DFT results

[PBEsol] Sb3O4Br (P4/mmm, no. 123): C13 = 37.23 GPa, C33 = 85.09 GPa, C44 = 31.95 GPa, median energy of optical transitions = 5.019 eV, ν_VRH = 0.268, longitudinal wave velocity of the polycrystalline aggregate = 4.507 km/s
[r2SCAN+D3(BJ)] ScSI (R-3m, no. 166): lowest zone-center optical phonon frequency (negative if imaginary) = 53.17 cm-1
[M05] Al6PAs2Sb3 (P3m1), +1.5% biaxial strain in the (0001) plane, other dimensions held: computed min. direct gap = 1.503 eV
[r²SCAN] HgCd5O6 (C2/m, no. 12): volume = 13.3 A^3/atom
[mBEEF] Cd2BeO3 (Imm2, no. 44): heat of formation = -1.63 eV/atom
[AM05] AlNb2C MAX phase (P6_3/mmc, no. 194): heat of formation = -0.59 eV/atom
[HSE06] Al8P5Sb3 (Pm, no. 6), same cell size and shape as Ga8P5Sb3: computed min. direct gap = 1.046 eV
[PBEsol] hexagonal MoP, ε_biax = +1% in the (11-20) plane: computed Eg = 0.00 eV; vs experiment: unstrained MoP (P-6m2): band gap = 0 eV (a metal, no gap)
[PBEsol] Nb2Li4TlKS8 (Pm, no. 6): directionally averaged hole effective mass (harmonic mean) = 1.530 m0
[r2SCAN+SOC] Cu2MgSiS3Se (Cm, no. 8): volume = 19.4 A^3/atom
[HSE06] GaSc4B3O12 (P-1, no. 2): computed Eg = 5.17 eV
[r2SCAN-L] AuSn (P21/m) (remark: doubtful: it includes the strain energy of another functional's geometry): heat of formation = -0.08 eV/atom; vs experiment: AuSn (hexagonal, P63/mmc): formation enthalpy = -30.5 kJ/mol (298 K)